DFT results

Task: estimate the PET-OMat-S (machine-learned potential) result for Ca2Fe2N3 (C2/m, #12).
Answer: compression modulus 94 GPa

Q: What does HISS give for Fe5CoRh2 (I4/mmm, #139) (-2.25% biaxial strain in the (001) plane, other dimensions held)?
A: The density of electronic states g(E) within roughly 0.2 eV on either side of the Fermi level is 0.141 states/eV per atom, the near-E_F spin polarization is 11.73 % and the highest spin magnetic moment among all atomic sites is 3.383 μB.

Task: estimate the DFT-HSE06 result for Fe4CoRh (F-43m, #216).
Answer: calculated bandgap 0.0 eV

Task: estimate the M06-SX result for MgIn2SiN4 (I-42m, #121).
Answer: calculated bandgap 2.8 eV

Q: What does DFT-PBEsol give for BaCaPb (P4/nmm, #129) (remark: doubtful: the gap is so narrow that the bands may be inverted)?
A: The electron band mass is 0.09 mₑ.

Q: What does DFT-HSE06 give for InAl3SbAs3 (P3m1, #156)?
A: The calculated direct band gap is 1.048 eV.

Task: estimate the DFT-HSE06 result for Cr2HgN (Pmmn).
Answer: density of electronic states g(E) within roughly 0.2 eV on either side of the Fermi level 0.192 states/eV per atom, near-E_F spin polarization 12.70 % and highest spin magnetic moment among all atomic sites 2.850 μB

Task: estimate the r2SCANh result for C5H5Cl3Ti (P21/m) (at 1.5 GPa).
Answer: calculated bandgap 3.6 eV

Task: estimate the DFT-r2SCAN result for HfZrB4 (P6/mmm, #191) (-2% biaxial strain in the (10-10) plane).
Answer: average volume per atom 10 Å3/atom

Q: What does MACE-MPA-0 (machine-learned potential) give for RuRh2In3 (P4/mmm, #123)?
A: The stiffness matrix element C44 is 79.52 GPa, the Poisson's ratio from the Hill-averaged bulk and shear moduli is 0.316, the longitudinal acoustic velocity (polycrystalline average) is 4.615 km s⁻¹, the polycrystalline shear wave velocity is 2.394 km s⁻¹ and the Debye temperature derived from elastic moduli is 310.5 K.

Q: What does DFT (LDA) give for Ga4Al3As7 (C2) (C2 order with 62% unlike pairs)?
A: The hole effective mass (harmonic mean over directions) is 0.150 mₑ.

Task: estimate the mTASK result for ScPb2TaO6 (I4/m) (at 6 GPa).
Answer: calculated bandgap 3.8 eV

Q: What does BEEF-vdW give for Mn3Pd4In (I4/mmm, #139) (remark: not the ground state; doubtful: it relaxed to a cell whose proportions differ from the given one's by over 8%)?
A: The formation energy from the elements is -0.3 eV atom⁻¹.

Task: estimate the TASK result for Rb2CaSe2O8 (R-3m, #166) (-1.5% biaxial strain in the (0001) plane).
Answer: electron band mass 0.68 mₑ

Task: estimate the HSE06@PBE result for AuCl3 (P21/c) (+2% biaxial strain in the (001) plane).
Answer: calculated direct band gap 2.593 eV

Q: What does MACE-MPA-0 (machine-learned potential) give for LaMo2Si2C (P4/mmm, #123)?
A: The stiffness matrix element C44 is 77.19 GPa, the Poisson's ratio from the Hill-averaged bulk and shear moduli is 0.287, the longitudinal acoustic velocity (polycrystalline average) is 6.641 km s⁻¹, the polycrystalline shear wave velocity is 3.627 km s⁻¹ and the Debye temperature derived from elastic moduli is 471.1 K.

Q: What does DFT (LDA) give for Mg2PdAl (P4/mmm, #123) (-3.6% uniaxial strain along [100])?
A: The average volume per atom is 16 Å3/atom.

Experiment gives Sc2Te3 (Fddd) a volume of 29.41 Å³/atom (298 K, diffraction).
Q: What does vdW-DF2 give for Sc2Te3 (Fddd)?
A: The average volume per atom is 33 Å3/atom.

Q: What does DFT-HSE06 give for Ag2Sb2MnSe6 (C2/m, #12)?
A: The total magnetic moment per atom is 0.4 Bohr magnetons per atom.

Q: What does SevenNet-l3i5 (machine-learned potential) give for Sr4Sc2C (I4_1/amd, #141)?
A: The Hill-averaged shear modulus G_H is 13.73 GPa, the Young's modulus (Voigt–Reuss–Hill average) is 35.18 GPa, the stiffness matrix element C11 is 46.19 GPa, the stiffness matrix element C12 is 17.85 GPa, the stiffness matrix element C13 is 19.54 GPa and the stiffness matrix element C33 is 35.62 GPa.

Task: estimate the rev-vdW-DF2 result for Ga4Se3S (P6_3mc, #186) (-2.4% uniaxial strain along [1-100]).
Answer: calculated bandgap 1.0 eV

Q: What does DFT-PBEsol give for Rh3GaC (Pm-3m, #221)?
A: The average volume per atom is 13 Å3/atom.

Task: estimate the evGW0@PBEsol result for tetragonal SrWO4 (+3% shear strain between [001] and [100]).
Answer: calculated direct band gap 7.090 eV

Q: What does DFT-PBEsol give for Al2Se3S2 (Cm, #8)?
A: The compression modulus is 27 GPa.